## beryllium in P63/mmc, #194
optB86b-vdW results
atomic volume: 8.0 A^3/atom
experimental value: volume = 8.11 Å³/atom (diffraction)

## NiB2C2 in Pnnm
GGA-PBE results
unit-cell parameter a: 4.689 angstrom
lattice parameter b: 6.472 angstrom
lattice parameter c: 2.724 angstrom

## BaSrHfTiO6 in F-43m, #216
GGA-PBE results
remark: doubtful: it includes the strain energy of another functional's geometry
formation energy from the elements: -3.18 eV atom⁻¹

## Li16TaNbP8O in R3, #146, +0.5% biaxial strain in the (0001) plane
HSE06@PBE results
remark: doubtful: the k-points may have missed a band edge, or a crossing of bands
computed electronic band gap: 2.50 eV

## orthorhombic nickel germanide, -1.6% biaxial strain in the (100) plane
GGA-PBEsol results
longest center-to-vertex distance in the Ge coordination polyhedron: 2.466 angstrom
strain perpendicular to the (100) plane: 1.845 %

## In6P2As3Sb in P3m1, #156, +1% biaxial strain in the (0001) plane
PET-OMAD-S (machine-learned potential) results
strain energy per atom: 1.157 meV per atom
mean biaxial stress (tension positive): 0.805 GPa

## MgZnO2 in Pmmn, +3.6% uniaxial strain along [001]
HSEsol results
computed minimum direct energy gap: 3.796 eV
experimental value: MgZnO2 (alloy, P63mc): band gap = 4.5 eV (film)

## GaAlP2 in R3m, #160, +1.5% biaxial strain in the (0001) plane
PW91 results
atomic volume: 21.5 A^3/atom

## hexagonal chromium disilicide, at 3 GPa
rSCAN results
computed electronic band gap: 0.56 eV
experimental value: CrSi2 (P6222) at ambient pressure: band gap = 0.3 eV (approximate value)

## hexagonal germanium dioxide
LDA+U results
m_e*: 0.43 m_0

## InScAl2N4 in P3m1
GGA-PBE results
computed electronic band gap: 1.61 eV

## nickel iodide in C2/m, #12, -2.4% uniaxial strain along [100]
GGA-PBE results
computed electronic band gap: 0.22 eV
experimental value: unstrained NiI2 (C2/m): band gap = 1.6 eV (single crystal, 2 K, optical absorption edge)

## Pd2GeSi in Cm
GGA-PBEsol results
density of states within about 0.4 eV of the Fermi energy: 0.257 states/eV per atom

## V2SeS in C2/m
rev-vdW-DF2 results
density of states within about 0.2 eV of the Fermi energy: 0.979 states/eV per atom

## rhombohedral antimony, +1.5% uniaxial strain along [11-20]
GGA-PBE results
strain energy per atom: 1.377 meV per atom
uniaxial stress (tension positive): 0.907 GPa

## alpha-nickel(II) sulfide, +2.4% biaxial strain in the (0001) plane
r²SCAN results
atomic volume: 13.5 A^3/atom
experimental value: unstrained NiS (P63/mmc): volume = 13.60 Å³/atom (diffraction)